Crystal & Symmetry & Case & Functional & Volume [Å³/atom] & experiment \\
\hline
NbW$_{3}$Te$_{8}$ & No. 25 & - & r2SCAN+rVV10 & 26.1 & - \\
Ta2O5 & Cm & - & SevenNet-l3i5 (machine-learned potential) & 13.2 & Ta2O5 (Pmmm): volume 12.73 Å³/atom (diffraction) \\
PbCaSn$_{2}$O$_{6}$ & No. 123 & - & DFT-r2SCAN & 13.2 & - \\
selenium diiodide & No. 136 & - & MACE-MPA-0+D3(BJ) (machine-learned potential) & 40.6 & - \\
MgFe$_{3}$Si$_{2}$O$_{8}$ & No. 12 & - & PBE+U & 11.2 & - \\
HfNbSi$_{2}$C$_{4}$ & No. 156 & -0.75% uniaxial deformation along [0001] & optB88-vdW & 13.0 & - \\
AgCuAl & P3m1 & at 6 GPa & DFT-r2SCAN & 14.1 & - \\
Fe$_{3}$Au$_{3}$O$_{8}$ & No. 155 & biaxially strained by -3% in the (0001) plane & CHGNet 0.3.0 (machine-learned potential) & 13.1 & - \\
BaSrHfTiO6 & F-43m & - & DFT-PBEsol & 13.1 & - \\
AgCu$_{3}$Ni$_{2}$Sn$_{2}$ & No. 38 & 8 GPa & MACE-MPA-0 (machine-learned potential) & 13.9 & - \\
IrPt & No. 65 & - & SevenNet-l3i5 (machine-learned potential) & 15.4 & - \\
4H-gold & - & - & DFT-r2SCAN & 17.6 & Au (Fm-3m): volume 16.96 Å³/atom (diffraction) \\
In4PAsSb2 & P3m1 & - & RPBE & 33.3 & - \\
Pb$_{2}$ZrSnO$_{6}$ & No. 25 & - & SevenNet-0 (machine-learned potential) & 14.7 & - \\
Cd$_{5}$HgS$_{6}$ & No. 156 & - & DFT-r2SCAN & 25.6 & - \\
Pb2MgS2Se & P3m1 & - & LAK & 25.7 & - \\